[DFT-r2SCAN] rhombohedral Cs₃Sb₂Cl₉ in R3m, No. 160: r2SCAN starting-point direct band gap = 3.40 eV; vs observed: Cs3Sb2Cl9 (orthorhombic beta phase, Pnma): optical gap 2.98 eV (UV-vis diffuse reflectance)
[r²SCAN+rVV10] cubic Gd₃CBr₃ in I4₁32, No. 214: total magnetic moment per atom = 0.00 μ_B/atom
[DFT-PBE] rhombohedral ordered Cs₀.₅Rb₀.₅Au in R3̄m, No. 166: calculated smallest direct band-gap energy E_g,dir = 2.28 eV
[r²SCAN+rVV10] tetragonal MnCr₂O₆ in P4₂/mnm, No. 136: largest atomic magnetic moment = 2.55 μ_B, μ_0M = 0.98 T, abs((N_↑ − N_↓)/(N_↑ + N_↓)) at E_F = 100 %, energy advantage of parallel spin alignment over the best alternative arrangement = 13.7 meV per magnetic atom
[DFT-r2SCAN] Ru5Si3 in Pbam: total magnetic moment per atom = 0.00 μ_B/atom
[DFT-HSE06] Ga2HfCl6 in P-31m: calculated E_gap = 3.78 eV
[DFT-r2SCAN] monoclinic MoBr₂Cl in C2/c, No. 15: largest atomic magnetic moment = 1.96 μ_B, μ_0M = 0.00 T, energy advantage of parallel spin alignment over the best alternative arrangement = -32 meV per magnetic atom
[DFT-HSE06] monoclinic BaLa₂Cl₈ in C2/m, No. 12: calculated smallest direct band-gap energy E_g,dir = 5.60 eV
[DFT-PBE] rhombohedral Co₂Rh₄ZnGa in R3̄m, No. 166: mean atomic volume = 13.4 A^3/atom
[DFT-r2SCAN] Li3Sr3Ni4N4 in Immm: heat of formation = -0.57 eV per atom
[DFT-PBE] NaBH4 in F-43m: bulk modulus B = 15 GPa; vs observed: NaBH4 (Fm-3m): bulk modulus 15 GPa
[r²SCANh] monoclinic Na₃GaGeO₅ in P2₁/c, No. 14: mean atomic volume = 13.4 A^3/atom